{"compound": "Fe3Zn", "space_group": "R-3m", "system": "spins ferromagnetic", "method": "r2SCAN meta-GGA", "net moment [μB per atom]": 2.08}
{"compound": "Au2N2C2SO", "space_group": "Pm", "system": "on the lattice of Ag2N2C2SO", "method": "rev-vdW-DF2", "mean electron mass [electron masses]": 0.75}
{"compound": "Pd9Pb2Ge", "space_group": "P-3m1", "method": "PET-OMat-S (machine-learned potential)", "elastic constant C44 [GPa]": 34.26, "Poisson's ratio (Hill average)": 0.359, "longitudinal speed of sound in a polycrystal [km/s]": 3.971, "transverse speed of sound in a polycrystal [km/s]": 1.863, "elastic Debye temperature [K]": 244.4}
{"compound": "InSCl", "space_group": "R3m", "method": "TASK", "theoretical smallest direct gap [eV]": 3.386}
{"compound": "VCu8", "space_group": "I4/mmm", "method": "DFT-LDA", "remark": "doubtful: it includes the strain energy of another functional's geometry", "energy of formation [eV per atom]": 0.15}
{"compound": "CdZn3Se3Te", "space_group": "R3m", "method": "r2SCAN meta-GGA", "mean electron mass [electron masses]": 0.11}
{"compound": "HgSiSe", "space_group": "P21/m", "method": "DFT (PBEsol)", "volume [Å³ per atom]": 22.0}
{"compound": "Sn7C6Si", "space_group": "R3m", "method": "DFT (PBEsol)", "volume [Å³ per atom]": 17.8}
{"compound": "Hf2B3C", "space_group": "Imm2", "system": "-3% uniaxial strain along [010]", "method": "PET-OMat-S (machine-learned potential)", "volume [Å³ per atom]": 9.5}
{"compound": "AgAu3Al4O8", "space_group": "R-3m", "method": "SevenNet-0 (machine-learned potential)", "volume [Å³ per atom]": 11.5}
{"compound": "NaIn3P2Te2", "space_group": "P-4m2", "method": "N12", "remark": "doubtful: the cell is unstable against strain in DFT", "bulk modulus [GPa]": 39}
{"compound": "Hf8SiC3", "space_group": "R-3m", "method": "r2SCAN meta-GGA", "density of states within about 0.4 eV of the Fermi level [states/eV per atom]": 0.450}
{"compound": "C4H4N8", "space_group": "P21/c", "system": "at 6 GPa", "method": "PBEsol+D3(BJ)", "theoretical smallest direct gap [eV]": 1.969}
{"compound": "CuIn5", "space_group": "P4/mmm", "method": "PET-MAD-S 1.6 (machine-learned potential)", "volume [Å³ per atom]": 22.9}
{"compound": "V2MoGe2", "space_group": "P4/mbm", "method": "DFT (PBEsol)", "lowest optical phonon at the zone centre (negative if imaginary) [cm⁻¹]": 87.57}
{"compound": "Pd6In", "space_group": "R-3", "system": "on the lattice of Au6In", "method": "HSEsol", "density of states within about 0.2 eV of the Fermi level [states/eV per atom]": 0.703}
{"compound": "MgLu2S3", "space_group": "P-3m1", "method": "PBEsol+U", "density of states within about 0.2 eV of the Fermi level [states/eV per atom]": 0.252}
{"compound": "Mg2CoAl", "space_group": "P63/mmc", "method": "MS-PBEl", "density of states within about 0.2 eV of the Fermi level [states/eV per atom]": 0.763}
{"compound": "Pd7AuIn4", "space_group": "P-6m2", "method": "DFT (PBEsol)", "energy of formation [eV per atom]": -0.45}
{"compound": "MgBi2O6", "space_group": "C2/m", "method": "MVS", "onset of strong absorption (10 per μm) [eV]": 2.483, "reflectance at 589 nm [%]": 17.04, "refractive index at 589 nm": 2.351, "extinction coefficient at 589 nm": 0.326, "refractive index at 193 nm": 1.804, "extinction coefficient at 193 nm": 0.579}
{"compound": "CdTe", "space_group": "P6422", "method": "HSE06 hybrid DFT", "theoretical smallest direct gap [eV]": 0.947, "experiment": "CdTe (F-43m): band gap = 1.45 eV (298 K)"}
{"compound": "rutile-type palladium(II) fluoride", "space_group": "P42/mnm", "system": "started as Pnnm", "method": "vdW-DF2", "energy of formation [eV per atom]": -1.40, "experiment": "formation enthalpy = -495 kJ/mol (at 298 K, by solution calorimetry)"}
{"compound": "Fe4Si3Ge5", "space_group": "C2", "method": "r2SCAN meta-GGA", "remark": "doubtful: it includes the strain energy of another functional's geometry", "energy of formation [eV per atom]": 0.13}
{"compound": "InMgTiCl6", "space_group": "P312", "method": "DFT (PBEsol)", "remark": "doubtful", "lattice constant c [Å]": 6.714}